DFT results

L10 FePt (space group P4/mmm) / r2SCAN meta-GGA / density of states N(E) averaged over approximately EF ± 0.4 eV: 0.608 states/eV per atom / spin polarization around the Fermi energy: -54.95 % / largest atomic spin magnetic moment: 3.281 μB [expt.: ordered moment 2.8 μB (for Fe, by neutron diffraction, on a bulk sample)]
Ta5W (space group Cmmm), neutral W vacancy, 24-atom cell / r2SCAN+SOC / density of states N(E) averaged over approximately EF ± 0.4 eV: 1.112 states/eV per atom
tetragonal AlZn3Zr4 (space group P4/mmm) / HISS / density of states N(E) averaged over approximately EF ± 0.4 eV: 0.508 states/eV per atom
tetragonal Ge4TaZr5 (space group P4/m) / GGA-PBEsol / density of states N(E) averaged over approximately EF ± 0.4 eV: 0.624 states/eV per atom
cubic Al8Cu3Ru (space group Pm-3m), silicon incorporated on the aluminum sublattice, 1 of 32 replaced / r2SCAN+rVV10 / density of states N(E) averaged over approximately EF ± 0.4 eV: 0.367 states/eV per atom
orthorhombic Al3Co2Ni (space group Cmmm) / r2SCAN meta-GGA / density of states N(E) averaged over approximately EF ± 0.4 eV: 0.336 states/eV per atom / spin polarization around the Fermi energy: 37.73 % / G_Hill: 111.0 GPa / E_Hill: 275.7 GPa / largest atomic spin magnetic moment: 0.760 μB / polycrystalline Poisson's ratio ν (Hill average): 0.242
monoclinic NbPtS2Se2 (space group Cm) / rev-vdW-DF2 (remark: doubtful: it relaxed to a cell whose proportions differ from the given one's by over 8%) / density of states N(E) averaged over approximately EF ± 0.4 eV: 0.498 states/eV per atom
ZrTiZnGa (space group I-4m2), Li substituting for Ga, 20% Li / optB88-vdW / density of states N(E) averaged over approximately EF ± 0.4 eV: 0.814 states/eV per atom
monoclinic C3GeSi12 (space group Cm) / GFN1-xTB (tight binding) / density of states N(E) averaged over approximately EF ± 0.4 eV: 0.184 states/eV per atom
tetragonal AgCu2MnSe4 (space group I-42m), cadmium incorporated on the silver sublattice, 1 of 4 replaced / r2SCAN meta-GGA / density of states N(E) averaged over approximately EF ± 0.4 eV: 0.526 states/eV per atom / spin polarization around the Fermi energy: 44.76 % / total magnetization of the cell: 9.071 μB / largest atomic spin magnetic moment: 3.533 μB
VPt6Pd (space group P4/mmm), neutral O interstitial, 32-atom cell / GGA-PBEsol / density of states N(E) averaged over approximately EF ± 0.4 eV: 1.036 states/eV per atom
tetragonal Mg6TiY (space group P4/mmm), lanthanum incorporated on the yttrium sublattice, 1 of 4 replaced / GGA-PBEsol (remark: doubtful) / density of states N(E) averaged over approximately EF ± 0.4 eV: 0.847 states/eV per atom / total magnetization of the cell: 8.033 μB
orthorhombic AgAu2In2 (space group Pmmn), neutral gold vacancy (next to 2 Ag and 6 In), 30-atom supercell / HSE06 hybrid DFT / density of states N(E) averaged over approximately EF ± 0.4 eV: 0.302 states/eV per atom
hexagonal Al3NiY3Zn2 (space group P-62m), neutral helium interstitial, 27-atom supercell / GGA-PBEsol / density of states N(E) averaged over approximately EF ± 0.4 eV: 0.609 states/eV per atom
MgSc2In (space group Cmcm), Pb substituting for In, 1 in 12 / r2SCAN meta-GGA / density of states N(E) averaged over approximately EF ± 0.4 eV: 0.722 states/eV per atom
monoclinic IrSiTa (space group P21/m), gallium incorporated on the silicon sublattice (next to 5 Ir and 4 Ta), 1 of 12 replaced / r2SCAN+SOC / density of states N(E) averaged over approximately EF ± 0.4 eV: 0.370 states/eV per atom